Simulation summary

Formula & Symmetry & Case & Method & Remark & Result & experiment \\
\hline
quartz-type GeO$_{2}$(0001) & - & film 9.6 angstroms in thickness & HSE06@PBE & - & CBM depth below vacuum 4.5 eV & - \\
Sb2SeTe2 & C2/m & Bi substituting for Te (6-fold site), 1 in 12 & r2SCAN+D4 & - & computed maximum gap around the Fermi energy 0.213 eV; computed occupied-unoccupied gap 0.000 eV & undoped Sb2SeTe2 (R-3m): band gap = 0.34 eV (296 K, optical transmission) \\
Ga$_{2}$NP & R3m, no. 160 & - & r2SCAN & - & lattice parameter along the a axis 3.524 Å; c-axis length 17.47 Å; volumetric mass density 4.890 g/cc; average nearest-neighbor distance 2.069 Å; separation of the closest pair of atoms 1.958 Å & - \\
HfZrGeTiO$_{8}$ & I-4, no. 82 & - & PBEsol & - & E$_{form}$ -3.0 eV/atom & - \\
Al$_{5}$InAs$_{4}$Sb$_{2}$ & C222, no. 21 & - & PBEsol & - & volume 26 Å^3/atom & - \\
Ru$_{3}$Rh$_{4}$(100) & C2/m, no. 12 & film 4.5 angstroms in thickness & LDA & - & work function Φ 4.8 eV & - \\
AlNi & C2/m & - & r2SCAN & doubtful: it includes the strain energy of another functional's geometry & E$_{form}$ -0.5 eV/atom & AlNi (β′, Pm-3m): formation enthalpy = -118 kJ/mol (298 K) \\
AgCuAl$_{3}$ & P3m1, no. 156 & - & PBEsol & - & average DOS within approximately ±0.2 eV of the Fermi level 0.302 states/eV per atom; Voigt–Reuss–Hill shear modulus 28.00 GPa; E$_{Hill}$ 76.89 GPa; C$_{11}$ 152.0 GPa; C$_{12}$ 90.26 GPa; C$_{13}$ 61.39 GPa & - \\
SnGe2 & P3m1 & - & r2SCAN & - & lattice parameter along the a axis 4.236 Å; c-axis length 10.38 Å & - \\
diamond-cubic Ge(111) & - & 16.6-Å-thick slab passivated with hydrogen & PBE & - & ionization energy 4.4 eV & - \\
Y$_{2}$LuScO$_{6}$ & R3, no. 146 & - & PW91 & doubtful: it includes the strain energy of another functional's geometry & E$_{form}$ -3.6 eV/atom & - \\
NbVN$_{2}$(11-20) & P3m1, no. 156 & film 9.2 angstroms in thickness & PBEsol & - & average nearest-neighbor distance 1.882 Å; separation of the film's two opposite outermost atomic planes 7.832 Å; separation of the closest pair of atoms 1.814 Å & - \\
ordered Sc$_{0.5}$Al$_{0.5}$N & P3m1, no. 156 & Ge$_{N}$ (next to 3 Al and 1 Sc), 1 of 18 replaced & vdW-DF2 & - & total magnetization of the cell 1 μB; highest spin moment of any atom 0.465 μB & - \\
Pb$_{3}$Ge$_{2}$Si(11-20) & P3m1, no. 156 & film 9.0 angstroms in thickness & PBE & doubtful & average DOS within approximately ±0.2 eV of the Fermi level 0.149 states/eV per atom & - \\
wolframite-type MgWO$_{4}$ & - & - & HSE06@PBE & - & computed E$_{g}$ 5.1 eV & band gap = 4.06 eV (wolframite, direct, optical absorption) \\
Na$_{2}$Zn$_{2}$S$_{3}$(010) & P2$_{1}$/c, no. 14 & film 7.1 angstroms in thickness & PBE & doubtful: it includes the strain energy of another functional's geometry & E$_{surf}$ 0.3 J/m² & - \\
rhombohedral Sb₂SSeTe & R3m & - & PET-MAD-S 1.6+D3(BJ) (machine-learned potential) & - & E$_{form}$ -0.2 eV/atom & - \\
rhombohedral BiAlO$_{3}$(11-20) & - & film 8.1 angstroms in thickness & HSE06@PBE & - & computed E$_{g}$ 4.0 eV & - \\
rutile TiO2 & P42/mnm & - & HSEsol & - & computed maximum gap around the Fermi energy 3.391 eV; computed occupied-unoccupied gap 3.391 eV & band gap = 3.05 eV (rutile, crystalline) \\
Mo3Al8 & C2/m & neutral Mo vacancy (12-fold site), 33-atom cell & r2SCAN & - & mean outward displacement of first-shell atoms from the defect site -0.018 Å; maximum atomic displacement in the host lattice 0.143 Å & - \\
PtNiSi(11-20) & P3m1, no. 156 & film 3.9 angstroms in thickness & r2SCAN+rVV10 & - & average DOS within approximately ±0.2 eV of the Fermi level 0.559 states/eV per atom & - \\
AuAg$_{3}$ & R-3m, no. 166 & - & LDA & - & computed E$_{g}$ 0.0 eV & - \\
β-Sn$_{3}$N$_{4}$(0001) & P6$_{3}$/m, no. 176 & film 6.9 angstroms in thickness & HSE06 & - & CBM depth below vacuum 4.9 eV & - \\
Li & - & (110)-oriented slab, roughly 10 Å in thickness, outermost Li sites occupied by Pb & PBEsol & - & work function Φ 4.1 eV & - \\